1. AlFeCrSb (space group P21, #4), under uniaxial strain of +1% in the [001] direction: DFT (PBE) (remark: doubtful: the average over energy may be far from the value at the Fermi level itself, and can even change the other way) density of states within about 0.2 eV of the Fermi level 0.567 states/eV per atom, spin polarisation near the Fermi level -35.38 %
2. InGa2N2Sb (space group P3m1, #156): r2SCAN+rVV10 density of states within about 0.2 eV of the Fermi level 0.186 states/eV per atom
3. Ge2SiC (space group Cm, #8), uniaxial strain ∥ [001]: +4.5%, transverse dimensions constant: DFT (r2SCAN) density of states within about 0.2 eV of the Fermi level 0.080 states/eV per atom, energy relative to the unstrained cell 23.76 meV/atom, uniaxial stress, positive in tension 9.867 GPa
4. fluorite-type cobalt disilicide (space group Fm-3m, #225), under 1.5 GPa pressure: DFT (PBE) density of states within about 0.2 eV of the Fermi level 0.350 states/eV per atom, mean Fermi velocity 7.369 10⁵ m/s
5. alpha-elemental tantalum: DFT (PBE) density of states within about 0.2 eV of the Fermi level 1.351 states/eV per atom, mean Fermi velocity 5.874 10⁵ m/s
6. GaCu3N (space group Pm-3m, #221), under 5 GPa pressure: DFT (PBE) density of states within about 0.2 eV of the Fermi level 0.374 states/eV per atom
7. V2O3 (divanadium trioxide) (space group R-3m, #166): DFT (PBEsol) density of states within about 0.2 eV of the Fermi level 0.417 states/eV per atom, shear modulus (Hill average) 24.51 GPa, Young's modulus (Hill average) 66.95 GPa, elastic constant C11 249.0 GPa, elastic constant C12 196.2 GPa, elastic constant C13 52.86 GPa [measured: V2O3 (α-Al2O3 type (trigonal), R-3c): shear modulus 81.2 GPa (single crystal, 298 K, Hill average, ultrasonic pulse)]
8. MoRe2Zr (space group P2/m, #10), under 10 GPa pressure: LAK density of states within about 0.2 eV of the Fermi level 0.539 states/eV per atom, mean Fermi velocity 6.193 10⁵ m/s
9. GaCu3Ni3Ta (space group Pmmm, #47), uniaxial strain ∥ [100]: -2.4%, transverse dimensions constant: PBE+SOC density of states within about 0.2 eV of the Fermi level 0.991 states/eV per atom
10. face-centered cubic platinum: DFT (PBE) density of states within about 0.2 eV of the Fermi level 1.878 states/eV per atom, mean Fermi velocity 4.066 10⁵ m/s, shear modulus (Hill average) 56.88 GPa, Young's modulus (Hill average) 158.8 GPa, elastic constant C11 313.1 GPa, elastic constant C12 223.2 GPa [measured: shear modulus 64 GPa (fcc), Young's modulus 170 GPa (polycrystal, wire), C11 346.7 GPa (single crystal, 300 K), C12 250.7 GPa (fcc, 298 K)]
11. Ti2LaBaO6 (space group Fm-3m, #225), strained +3.38% in shear between [001] and [110]: DFT (PBE) density of states within about 0.2 eV of the Fermi level 0.249 states/eV per atom
12. Al5CuNi4 (space group P4/m, #83): DFT (PBEsol) (remark: doubtful: the average over energy may be far from the value at the Fermi level itself, and can even change the other way) density of states within about 0.2 eV of the Fermi level 0.347 states/eV per atom
13. Sn2GePb2 (space group Imm2, #44): DFT-LDA density of states within about 0.2 eV of the Fermi level 0.195 states/eV per atom, shear modulus (Hill average) 21.64 GPa, Young's modulus (Hill average) 55.61 GPa, Poisson's ratio (Hill average) 0.285, longitudinal speed of sound in a polycrystal 3.109 km/s, transverse speed of sound in a polycrystal 1.705 km/s
14. PdCeSrO4 (space group I4mm, #107): rVV10 (remark: doubtful) density of states within about 0.2 eV of the Fermi level 0.763 states/eV per atom
15. WN (tungsten mononitride) (space group P63mc, #186), (0001) plane strained biaxially by -2.4%: SCAN density of states within about 0.2 eV of the Fermi level 0.573 states/eV per atom, mean Fermi velocity 4.594 10⁵ m/s, energy relative to the unstrained cell 23.54 meV/atom, mean in-plane stress, positive in tension -13.11 GPa
16. Au4Cr (space group I4/m, #87): DFT (PBE) density of states within about 0.2 eV of the Fermi level 0.495 states/eV per atom, spin polarisation near the Fermi level 28.08 %, largest spin moment on one atom 3.562 μB [measured: ordered moment 3.2 μB (Au4X structure, for Cr, literature magnetic measurement)]
17. Pb5C3Ge2 (space group P3m1, #156): SCAN density of states within about 0.2 eV of the Fermi level 0.206 states/eV per atom
18. Ta3W2 (space group Fmmm, #69), using the W2Mo3 cell parameters: DFT (PBEsol) density of states within about 0.2 eV of the Fermi level 0.711 states/eV per atom
19. IrRu (space group R-3m, #166): optB88-vdW density of states within about 0.2 eV of the Fermi level 0.951 states/eV per atom, mean Fermi velocity 6.758 10⁵ m/s
20. SnMn2CoO6 (space group R3, #146): DFT (PBE) density of states within about 0.2 eV of the Fermi level 0.420 states/eV per atom, spin polarisation near the Fermi level 99.99 %, largest spin moment on one atom 3.963 μB
21. MoTiTe4 (space group P-6m2, #187): DFT-LDA density of states within about 0.2 eV of the Fermi level 0.369 states/eV per atom
22. V3AlO6 (space group R3, #146), under uniaxial strain of -1.2% in the [0001] direction: DFT (PBE) density of states within about 0.2 eV of the Fermi level 0.716 states/eV per atom, spin polarisation near the Fermi level 99.73 %, largest spin moment on one atom 1.876 μB, energy relative to the unstrained cell 1.138 meV/atom, uniaxial stress, positive in tension -2.712 GPa
23. RuPdSi (space group P-62m, #189), (0001) plane strained biaxially by -1%: DFT (PBEsol) density of states within about 0.2 eV of the Fermi level 0.940 states/eV per atom, spin polarisation near the Fermi level -4.30 %, largest spin moment on one atom 0.100 μB, energy relative to the unstrained cell 2.310 meV/atom, mean in-plane stress, positive in tension -2.534 GPa
24. CoInO3 (space group Pm-3m, #221): DFT (PBEsol) density of states within about 0.2 eV of the Fermi level 0.737 states/eV per atom, spin polarisation near the Fermi level -71.48 %, largest spin moment on one atom 1.285 μB
25. GeSi3C3Sn (space group P3m1, #156), under uniaxial strain of +1% in the [1-100] direction: revPBE+D3(BJ) density of states within about 0.2 eV of the Fermi level 0.153 states/eV per atom
26. Hf5Co4Ni (space group P4/mmm), +1% biaxial strain in the (001) plane: DFT (PBEsol) density of states within about 0.2 eV of the Fermi level 0.972 states/eV per atom, largest spin moment on one atom 0.000 μB, energy relative to the unstrained cell 2.356 meV/atom, mean in-plane stress, positive in tension 2.752 GPa
27. Sn (elemental tin) (space group P63/mmc, #194): r2SCAN+rVV10 density of states within about 0.2 eV of the Fermi level 0.025 states/eV per atom
28. LiMgH2 (space group P4/mmm), at 10 GPa: DFT (PBEsol) density of states within about 0.2 eV of the Fermi level 0.200 states/eV per atom, mean Fermi velocity 6.669 10⁵ m/s
29. ordered Ta0.5Nb1.5CN (space group R-3m, #166), (0001) plane strained biaxially by +0.8%: DFT (PBE) density of states within about 0.2 eV of the Fermi level 0.410 states/eV per atom, energy relative to the unstrained cell 2.160 meV/atom, mean in-plane stress, positive in tension 4.033 GPa
30. VMnSr2O6 (space group P4/mmm, #123): DFT (PBE) density of states within about 0.2 eV of the Fermi level 0.210 states/eV per atom, spin polarisation near the Fermi level -23.69 %, largest spin moment on one atom 2.864 μB
31. ordered Zr0.5Ti0.5Si0.5Ge0.5 (space group Pm, #6), ε_biax = +1.5% in the (001) plane, all other strains zero: DFT (PBEsol) density of states within about 0.2 eV of the Fermi level 0.285 states/eV per atom, energy relative to the unstrained cell 6.759 meV/atom, mean in-plane stress, positive in tension 4.815 GPa
32. Bi2Sn2Ni3 (space group Cm, #8), under uniaxial strain of +2% in the [100] direction: optB86b-vdW density of states within about 0.2 eV of the Fermi level 0.527 states/eV per atom